Simulation summary

At the GFN1-xTB (tight binding) level, 3R-molybdenum(IV) selenide (-1.2% biaxial strain in the (0001) plane) (remark: doubtful: it relaxed to a cell whose proportions differ from the given one's by over 8%) shows an elastic strain energy of 2.812 meV atom⁻¹ and a mean in-plane stress (negative in compression) of -1.923 GPa. According to DFT-r2SCAN, SnZrScC (space group P-3m1) (remark: doubtful: the k-mesh, or the interpolation on it, may be too coarse) has a phonon-limited in-plane resistivity ρab at 300 K of 25.32 micro-ohm cm, a λ of 0.415 and an electronic mean free path ℓ at 300 K of 5.260 nm. According to r2SCAN+SOC, W10CuAg (space group Immm) has an E_f of 0.4 eV/atom. At the PET-OMat-S (machine-learned potential) level, HgPb2STe2 (space group P-3m1) shows a C11 of 45.05 GPa, a C12 of 55.17 GPa, a C13 of 35.08 GPa, a C33 of 58.17 GPa and a C44 of -20.35 GPa. According to DFT-r2SCAN, Cs2KMoBrF5 (space group I4mm) (-3% biaxial strain in the (001) plane) has a net magnetization of 0.3 μB/atom. At the DFT-r2SCAN level, HgTl2SiSe4 (space group I-42m) (-1.5% biaxial strain in the (100) plane) shows an elastic strain energy of 2.394 meV atom⁻¹ and a mean in-plane stress (negative in compression) of -0.936 GPa. According to MACE-MPA-0 (machine-learned potential), Cu2CdSnSSe3 (space group Cm) (+2% uniaxial strain along [010]) has an elastic strain energy of 1.710 meV atom⁻¹ and a uniaxial tensile stress (negative in compression) of 1.125 GPa. At the MACE-MPA-0 (machine-learned potential) level, ordered Hf0.5Zr0.5Li (space group P4mm) (on the lattice of HfZrAg2) (remark: doubtful: it relaxed to a cell whose proportions differ from the given one's by over 8%) shows a softest optical mode frequency at q = 0 (negative if unstable) of 127.5 1/cm. At the DFT-PBEsol level, ordered AlP0.5As0.5 (space group Pmc21) shows a softest optical mode frequency at q = 0 (negative if unstable) of 70.51 1/cm, an isotropic average of the lattice thermal conductivity tensor at 300 K of 37.39 W/mK and an average lattice thermal conductivity of the isotopically pure crystal at 300 K of 37.39 W/mK. At the DFT-PBEsol level, Ir10ReMn (space group C2/m) (remark: doubtful: it relaxed to a cell whose proportions differ from the given one's by over 8%) shows a net magnetization of 0.2 μB/atom. At the DFT-PBEsol level, Pb7Sn3 (space group C2/m) (remark: without LO-TO splitting) shows a maximum zone-center phonon frequency (no LO-TO splitting) of 83 1/cm. According to CHGNet 0.3.0 (machine-learned potential), YGe3 (space group Cmcm) (+2% uniaxial strain along [010], other dimensions held) has a softest optical mode frequency at q = 0 (negative if unstable) of -43.61 1/cm. According to DFT-HSE06, SrAl2Si2O8 (strontium aluminosilicate) (space group P-3) has a calculated band-gap energy of 6.8 eV. According to DFT-PBEsol, SnAl4SiS2 (space group I-4) has an electron band mass of 0.33 m0. According to vdW-DF, HfRb2I6 (space group R-3) has an E_f of -1.6 eV/atom. At the GFN1-xTB (tight binding) level, Al2InP2As (space group P3m1) shows a C44 of 20.23 GPa, a νH of 0.329, a Vickers hardness (empirical model) of 3.886 GPa, a vL (polycrystal) of 5.246 km s⁻¹, a transverse wave speed cT in a polycrystalline solid of 2.651 km s⁻¹ and a Debye temperature derived from elastic moduli of 310.7 K. According to DFT-r2SCAN, alpha-SrSiO3 (space group C2/c) (-0.8% biaxial strain in the (100) plane) has a calculated band-gap energy of 5.4 eV. At the optB86b-vdW level, beta-titanium(III) bromide (space group P63/mcm) (remark: doubtful: the average over energy may be far from the value at the Fermi level itself, and can even change the other way) shows a near-Fermi-level density of states (DOS, window half-width ≈ 0.2 eV) of 1.049 states/eV per atom. At the DFT-PBEsol level, BeRb2Cs2AsP (space group R3m) (+0.75% biaxial strain in the (0001) plane) shows a calculated band-gap energy of 0.8 eV. According to DFT-HSE06, L12 FeNi3 (space group Pm-3m) (-1.2% biaxial strain in the (001) plane) has a near-Fermi-level density of states (DOS, window half-width ≈ 0.2 eV) of 0.188 states/eV per atom, a spin polarisation near the Fermi level of 14.85 %, a largest local magnetic moment (spin contribution) of 3.562 μ_B, an elastic strain energy of 2.884 meV atom⁻¹ and a mean in-plane stress (negative in compression) of -3.346 GPa. As measured, unstrained FeNi3 (Pm-3m) has an ordered moment of 2.97 μB (for Fe, neutron diffraction). At the DFT-PBEsol level, CaCu (space group Cmcm) (on the lattice of SrCu) shows a softest optical mode frequency at q = 0 (negative if unstable) of 100.5 1/cm, a λ of 0.229 and an electronic mean free path ℓ at 300 K of 14.83 nm. According to DFT (LDA), AlInGaZr (space group Pmmm) has a softest optical mode frequency at q = 0 (negative if unstable) of 75.19 1/cm. At the vdW-DF2 level, B2NP (space group P-4m2) (remark: without LO-TO splitting) shows a maximum zone-center phonon frequency (no LO-TO splitting) of 935 1/cm. According to SevenNet-0 (machine-learned potential), ordered PbSe0.25Te0.75 (space group P4/mmm) (remark: without LO-TO splitting) has a maximum zone-center phonon frequency (no LO-TO splitting) of 110 1/cm. According to DFT-r2SCAN, SrMgYWO6 (space group Cm) has a ⟨d⟩ from the Sr site to its 5 NNs of 2.519 Å. At the DFT-r2SCAN level, ordered Ba0.8Sr0.2Te (space group R-3m) shows an electron band mass of 0.39 m0. According to DFT-HSE06, AgScSrS3 (space group Cmcm) has a volume per atom of 21 A^3/atom. At the v2-sregTM level, RhFe2 (space group Fd-3m) shows a net magnetization of 1.5 μB/atom. According to DFT-r2SCAN, MoW2Ta2 (space group I4mm) (+3% uniaxial strain along [100], other dimensions held) (remark: without LO-TO splitting) has a maximum zone-center phonon frequency (no LO-TO splitting) of 240 1/cm. According to M06-SX, AlScY2N4 (space group Pmmm) has a calculated band-gap energy of 1.7 eV. According to optB86b-vdW, Pd2Si (space group P-62m) (remark: doubtful: it includes the strain energy of another functional's geometry) has an E_f of -0.7 eV/atom. In the lab, it shows a formation enthalpy of -240 kJ/mol (298 K). According to r2SCAN+D3(BJ), ScInSb2Se6 (space group Pm) has a highest Gamma-point phonon wavenumber of the calculated cell of 259.0 1/cm and an alloy formation enthalpy from the P21/m parent compounds ScSbSe3 and InSbSe3 of 6.240 meV atom⁻¹.